MgMoN₂ [P6₃/mmc], -0.5% [112̄0] uniaxial strain | DFT-HSE06 | lattice constant a: 2.892 Å | lattice constant c: 10.50 Å | density: 6.495 g/cm³ | mean distance to the nearest neighbour: 2.109 Å | shortest distance from Mg to its first shell of neighbours: 2.142 Å | longest distance from Mg to its first shell of neighbours: 2.147 Å; vs experiment: unstrained MgMoN2 (P63/mmc): a = 2.924 Å (powder XRD)
C₆H₂B₂Cl₂O₄ [P1̄] | DFT (LDA) | volume: 11.8 Å³/atom; vs experiment: volume 13.04 Å³/atom (100 K, diffraction)
Sc2W [I4/mmm] | DFT-r2SCAN | density of states within about 0.2 eV of the Fermi level: 1.478 states/eV per atom | mean Fermi velocity: 3.139 10⁵ m/s
Al4PAsSb2 [Cm], -1.5% uniaxial strain along [001] | RS-DDH | calculated smallest direct gap: 1.610 eV
ScAgSe₂ [R3̄m] | DFT-r2SCAN | hole mass (harmonic mean over directions): 0.294 m_e
ZrMo6P4 [P-6m2] | WC | density of states within about 0.4 eV of the Fermi level: 0.715 states/eV per atom
Pt2Cu3Au3 [Pm], Pm order with 33% unlike pairs | DFT-r2SCAN | density: 16.31 g/cm³ | mean distance to the nearest neighbour: 2.639 Å | lattice constant a: 4.791 Å | lattice constant b: 2.779 Å | lattice constant c: 9.108 Å | β of the conventional cell: 100.4 °
Co₃Ru₇ [C2/m], lattice fixed to that of Co₃Ni₇ | DFT-PBEsol | mean distance to the nearest neighbour: 2.426 Å | mean distance from the Ru site to its 12 nearest neighbours: 2.451 Å
Ag₆SbPS₆ [R3] | DFT-r2SCAN | lattice constant a: 10.73 Å | lattice constant c: 9.265 Å | density: 5.354 g/cm³ | mean distance to the nearest neighbour: 2.355 Å
MgSn₄N₅ [Immm] | DFT-PBEsol (remark: without LO-TO splitting) | top optical phonon: 466 cm-1
Sc4S3 [Cmmm], -4.5% biaxial strain in the (001) plane | DFT-PBEsol | volume: 17.5 Å³/atom
SnC [P63mc], +1.6% uniaxial strain along [11-20], other dimensions held | HSE06@PBE | calculated band gap: 1.45 eV